Calculated properties

Calculations on orthorhombic Sc2MgS4 (Imma, #74) with hybrid DFT (HSE06) yield an energy of formation of -1.96 eV/atom.

With r2SCAN+rVV10, from the Fermi surface, we obtain for hexagonal RuZrP a mean plasma frequency of 2.95 eV.

With r2SCAN, of the electrons alone, at long wavelengths, we obtain for Tl2Te3 (Cc) a birefringence of 1.289 and a refractive index of 4.277.

Calculations on trigonal Be2Ni3Si4 (P-3m1, #164) with r2SCAN, from the Fermi surface yield a mean plasma frequency of 7.20 eV.

With DFT (r2SCAN), we obtain for rhombohedral Zn2CdTeO6 (R3, #146) a density of 6.87 g/cm³, an energy above competing phases of 66 meV/atom and a cohesive energy of 3.69 eV/atom.

Calculations on Zr2Be2SiB (Pmmn) with DFT (r2SCAN) yield a density of 5.04 g/cm³, an energy above competing phases of 35 meV/atom, a cohesive energy of 5.67 eV/atom and a states at Fermi level of 0.27 per eV per atom.

In the lab, MnSe (F-43m) shows a volume of 24.64 Å³/atom (diffraction). With r2SCAN+rVV10, we obtain for β-MnSe a volume of 24.5 Å³/atom.

Calculations on tetragonal MoNb2Si2 (P4/mbm, #127) with PBEsol, quasi-harmonic to first order yield a mean linear thermal expansion at 300 K by PBEsol of 6.9 10⁻⁶/K, a mean linear thermal expansion from 300 to 1000 K by PBEsol of 7.6 10⁻⁶/K and a mean Grüneisen parameter at 300 K by PBEsol of 1.82.

With DFT (PBEsol), we obtain for tetragonal TlPd5CsTe2 (P4/mmm, #123) a resistivity at 300 K of a square wire 8 nm wide of 29.9 μΩ cm.

With r2SCAN+rVV10, we obtain for Br2ClF (P21/m) a volume of 25.2 Å³/atom.

With r2SCAN+rVV10, we obtain for AgPb2InS4 (C2/m) (remark: without LO-TO splitting) a top optical phonon of 271 cm-1.

Calculations on rhombohedral Na5F7 (R-3m, #166) with DFT (LDA) yield a volume of 12.0 Å³/atom.

As measured, PbS (Fm-3m) has a volume of 26.06 Å³/atom (250 K, diffraction). With DFT (r2SCAN), we obtain for hexagonal PbS (P63/mmc, #194) a volume of 27.0 Å³/atom.

With rev-vdW-DF2, we obtain for SnGeI4 (P2/c) a volume of 38.8 Å³/atom.

Calculations on cubic SnAg2Mg (Fm-3m, #225) with DFT (r2SCAN) yield an energy of formation of -0.03 eV/atom.

With r2SCAN+rVV10, we obtain for InSCl (R3m) a calculated Kane energy of the transition across the least direct gap of 4.26 eV and a calculated height of the onset of absorption above the band gap of 0.15 eV.